AM05 gives WMoN2 in P3m1 ((11-20) plane strained biaxially by +1.5%) a density of states within about 0.2 eV of the Fermi level of 0.655 states/eV per atom, an energy relative to the unstrained cell of 7.528 meV/atom and a mean in-plane stress, positive in tension of 6.674 GPa. DFT (LDA) gives Ba2TiNbSe6 in P-3m1 a volume of 25 Å³ per atom. DFT-PBEsol gives Rh2Bi in Fm-3m a formation energy of 0.2 eV per atom. PBE+D3(BJ) gives HfZrS2Se2 in P-3m1 ((0001) plane strained biaxially by +1%) a lowest optical phonon at the zone centre (negative if imaginary) of 26.35 cm⁻¹. HSE06@PBE gives WMoSe4 in P-6m2 ((0001) plane strained biaxially by +1%) a theoretical band gap of 1.2 eV. In the lab, Mo0.5W0.5Se2 (monolayer, P63/mmc) shows an optical gap of 1.65 eV (monolayer, 12 K, photoluminescence). DFT (LDA) predicts that CdSn2ZnO4 in P4mm (under 1.5 GPa) has a hole mass (harmonic mean over directions) of 1.094 m_e. DFT-PBE predicts that YNi4B in P6/mmm (+1.5% strain applied along the [11-20] axis) has a density of states within about 0.4 eV of the Fermi level of 0.575 states/eV per atom. RPBE gives hcp Al in P63/mmc a density of states at the Fermi level of 0.413 states/eV per atom. PBE+D4 predicts that CdZnSe2 in P-4m2 has a volume of 26 Å³ per atom. DFT-PBE gives a sheet of LiBiCl4 (-1.5% biaxial strain in its plane) a mean distance to the nearest neighbour of 2.665 Å, a height between the outermost atoms of 3.161 Å, a shortest distance from Cl to its first shell of neighbours of 2.615 Å and a longest distance from Cl to its first shell of neighbours of 2.768 Å. DFT (LDA) gives In2PAs in P3m1 a volume of 26 Å³ per atom. HSE06@PBE gives WMoO6 in P4cc a theoretical smallest direct gap of 2.464 eV.